First-principles data

Within DFT-LDA, CoPtB2 in I-4m2 (biaxially strained by +1.5% in the (001) plane) is found to have an electronic density of states near the Fermi level (within about 0.2 eV) of 0.263 states/eV per atom.
Within DFT-LDA, Sr2HfTiO6 in Amm2 (+3% biaxial strain in the (001) plane) (remark: doubtful: the differences between the cells may be largely numerical noise or rounding) is found to have a conduction-band effective mass of 2.42 m_0.
InGa2AlSb4 in Cm (+0.5% uniaxial strain along [100]) was studied in MACE-MPA-0 (machine-learned potential), where its strain energy equals 0.186 meV/atom and its σ (uniaxial, tension positive) equals 0.379 GPa.
Within MACE-MPA-0 (machine-learned potential), Mo2N (dimolybdenum nitride) in R-3m (ε_[0001] = +1.5%, uniaxial) is found to have a strain energy of 2.178 meV/atom and a σ (uniaxial, tension positive) of 3.951 GPa.
Within GGA-PBE, ZnTe (zinc telluride) (biaxially strained by +2% in the (001) plane) is found to have a mass density of 5.335 g/cm³, a mean distance to the closest neighbouring atom of 2.693 angstrom, a shortest Zn nearest-neighbour distance of 2.693 angstrom, a maximum distance from Zn to its first-shell neighbors of 2.693 angstrom and an εzz (z normal to the (001) plane) of -2.155 %. Experiment gives unstrained ZnTe (F-43m) a density of 5.64 g/cm³ (300 K).
BiAlSc2O6 in R3 (38% unlike-species pairs, R3 ordering) was studied in GGA-PBEsol, where its E_f equals -2.84 eV atom⁻¹.
NbTaRb2O6 in Fm-3m (at the lattice parameters of K2TaNbO6) was studied in GGA-PBE, where its minimum optical phonon frequency ω_min at the Γ point (imaginary modes negative) equals -154.8 cm^-1.
LiBaTeF in P4/nmm (biaxially strained by -0.8% in the (110) plane) was studied in GGA-PBEsol, where its εzz (z normal to the (110) plane) equals 0.666 %.
Within GGA-PBE, Cs2SiP2 in Ibam (uniaxial ε_[010] = -1.5%, ε⊥ = 0) is found to have a calculated electronic band gap of 1.32 eV.
VN (vanadium(III) nitride) in P4/nmm (pressurized to 8 GPa) was studied in GGA-PBE, where its relative volume change equals -2.539 %.
Al3ScC3 in P63/mmc (ε_[0001] = -0.5%, uniaxial) was studied in r²SCAN, where its minimum optical phonon frequency ω_min at the Γ point (imaginary modes negative) equals 55.59 cm^-1.
Sn in Pm-3m was studied in GGA-PBE, where its mean atomic volume equals 29.2 A^3/atom. Measurements on Sn (I41/amd) find a volume of 27.06 Å³/atom (298 K, diffraction).
Within PET-OMat-S+D3(BJ) (machine-learned potential), Nb2TaP3 in Cm is found to have a minimum optical phonon frequency ω_min at the Γ point (imaginary modes negative) of 115.4 cm^-1.
In3PAs2 in Imm2 was studied in DFT-LDA, where its mean atomic volume equals 26.6 A^3/atom.
Within GGA-PBEsol, Al2LiNaO4 in C2221 is found to have a conduction-band effective mass of 0.45 m_0.
Within GGA-PBEsol, BVC2 in P63mc is found to have a calculated electronic band gap of 0.00 eV.
HfGeSi2O8 in Pm was studied in HSE06@PBE, where its calculated min. direct gap equals 3.861 eV.
Within SevenNet-l3i5 (machine-learned potential), Zr2Hf3B4N in R3m is found to have a bulk modulus of 194 GPa.
Within r2SCAN+D3(BJ), ReSTe in R3m is found to have a mean atomic volume of 20.6 A^3/atom. Experimentally, ReSTe (F-43m) has a volume of 21.19 Å³/atom (diffraction).
Within PET-OMAD-S+D3(BJ) (machine-learned potential), Ca2RbAsSe in I-4m2 is found to have an E_f of -0.99 eV atom⁻¹.
Within GGA-PBEsol, ThCoSn4 in Cmcm (remark: doubtful: it relaxed to a cell whose proportions differ from the given one's by over 8%) is found to have a bulk modulus of 89 GPa.
Within PET-OMAD-S+D3(BJ) (machine-learned potential), Bi2Te2S in R-3m (+2.4% biaxial strain in the (0001) plane) (remark: without LO-TO splitting) is found to have a top zone-centre optical mode of 195 cm^-1.
Cu in Fm-3m was studied in GGA-PBE, where its stiffness matrix element C44 equals 74.13 GPa, its ν_VRH equals 0.340, its polycrystalline P-wave velocity equals 4.780 km/s, its transverse wave speed cT in a polycrystalline solid equals 2.351 km/s and its Debye temperature ΘD from the average sound velocity equals 341.5 K. As measured, it has a C44 of 75.8 GPa (fcc), a Poisson's ratio of 0.34 (polycrystal, 295 K), a longitudinal speed of sound of 4760 m/s (298 K, annealed), a transverse speed of sound of 2.27 km/s (298 K) and a Debye temperature of 310 K (fcc, 298 K).
Within r²SCAN, V3NbSi3Ge in Pm (at the lattice parameters of NbTi3Si3Ge) is found to have an electronic density of states near the Fermi level (within about 0.2 eV) of 0.690 states/eV per atom.